At the MACE-MPA-0 (machine-learned potential) level, ordered LaAs<sub>0.5</sub>Sb<sub>0.5</sub> in No. 194 shows a bulk modulus of 51 GPa.
At the PBEsol level, neutral V<sub>Zr</sub> (6-fold site) in Zr<sub>10</sub>AlSnSb<sub>4</sub> in No. 5 (32-atom supercell) shows a density of states within about 0.4 eV of the Fermi level of 0.774 states/eV per atom.
According to LDA, Si<sub>Ga</sub> (site 2 of 3) in La<sub>2</sub>CuGa<sub>4</sub>Al<sub>3</sub> in No. 21 (1/12 substitution) (remark: doubtful: it includes the strain energy of another functional's geometry) has a substitution energy of 0.55 eV.
At the HSE06 level, Ru<sub>11</sub>Rh<sub>3</sub> in No. 156 shows a density of states within about 0.4 eV of the Fermi level of 0.708 states/eV per atom.
At the PBEsol+DMFT level, BaSr<sub>2</sub>Mn<sub>2</sub>Si<sub>4</sub>O<sub>14</sub> in No. 5 shows a theoretical band gap of 2.42 eV.
According to r²SCAN, Ir<sub>Co</sub> in FeCoPd<sub>6</sub> in No. 123 (1/4 substitution) (remark: doubtful) has a substitution energy of 0.44 eV.
At the N12 level, infinite-layer SrCuO2 in P4/mmm shows a theoretical band gap of 0.00 eV. When SrCuO2 (Cmcm) is measured, the band gap is 1.42 eV (single crystal, 300 K, polarized absorption).
At the r²SCAN+SOC level, the (110) facet of CaMgAu<sub>2</sub> in No. 123 (slab thickness = 7.2 Å) shows a theoretical band gap of 0.00 eV.